{"formula": "TaSe2", "sg": "R-3m, no. 166", "case": "(0001) biaxial strain, ε = +1%", "xc": "optB88-vdW", "volume [Å³/atom]": 23.5, "measured": "unstrained TaSe2 (P63/mmc): volume = 21.75 Å³/atom (diffraction)"}
{"formula": "Ta3MoO6", "sg": "R3", "case": "on the lattice of V3MoO6", "xc": "DFT-r2SCAN", "remark": "without LO-TO splitting", "highest-frequency Γ mode without LO–TO splitting [1/cm]": 759}
{"formula": "ScBi2SbS6", "sg": "P1, no. 1", "case": "+1.2% uniaxial deformation along [001]", "xc": "DFT-HSE06", "theoretical minimum direct band gap [eV]": 2.527}
{"formula": "Ba2AuAs", "sg": "Fm-3m, no. 225", "xc": "DFT-r2SCAN", "theoretical minimum direct band gap [eV]": 1.113}
{"formula": "K2MgZrS4", "sg": "P2/m, no. 10", "xc": "DFT-r2SCAN", "lowest zone-centre optic mode frequency (negative when imaginary) [1/cm]": 78.40}
{"formula": "W2AlRh", "sg": "Pmm2, no. 25", "xc": "DFT-r2SCAN", "volume [Å³/atom]": 15.0}
{"formula": "TiWRuAl3", "sg": "Amm2", "xc": "DFT-r2SCAN", "enthalpy of formation [eV atom⁻¹]": -0.41}
{"formula": "RbCdYBr3Cl3", "sg": "P1, no. 1", "xc": "LAK", "remark": "doubtful: it includes the strain energy of another functional's geometry", "formation energy referenced to the P312 phases of RbCdYBr6 and RbCdYCl6 [meV/atom]": -2.356}
{"formula": "black P", "sg": "Cmce", "xc": "rVV10", "lowest zone-centre optic mode frequency (negative when imaginary) [1/cm]": 130.1}
{"formula": "K3PS4", "sg": "I-43m, no. 217", "xc": "PET-MAD-S 1.6+D3(BJ) (machine-learned potential)", "volume [Å³/atom]": 26.6, "measured": "K3PS4 (Pnma): volume = 26.93 Å³/atom (diffraction)"}
{"formula": "ordered Ga2.5Al0.5N2As", "sg": "P3m1, no. 156", "xc": "PET-MAD-S 1.6 (machine-learned potential)", "lowest zone-centre optic mode frequency (negative when imaginary) [1/cm]": 47.32}
{"formula": "Sc2InN3", "sg": "P21/m, no. 11", "xc": "DFT-PBEsol", "Hill-averaged shear modulus GH [GPa]": 125.5, "modulus of elasticity (Hill average) [GPa]": 311.7, "Poisson's ratio νH in the Hill approximation": 0.241, "polycrystalline longitudinal elastic wave velocity vl [km/s]": 7.928, "vt (polycrystal) [km/s]": 4.629}
{"formula": "Mg2CdZnSe4", "sg": "I-42m", "xc": "DFT-PBEsol", "total (electronic + ionic) dielectric constant": 8.8}
{"formula": "ordered In0.2Ga0.8As", "sg": "R3m, no. 160", "xc": "AK13", "hole eff. mass (directional harmonic avg.) [m_0]": 0.200}
{"formula": "Rb2CrF5", "sg": "P4/mmm, no. 123", "case": "(001) biaxial strain, ε = +4.5%", "xc": "PBEsol+DMFT", "largest local d moment surviving at long times in the paramagnet [μB]": 2.924, "maximum equal-time d-shell moment [μB]": 3.007}
{"formula": "CsK2InCl6", "sg": "R3, no. 146", "case": "(0001) biaxial strain, ε = +1%", "xc": "DFT-r2SCAN", "remark": "without LO-TO splitting", "highest-frequency Γ mode without LO–TO splitting [1/cm]": 265}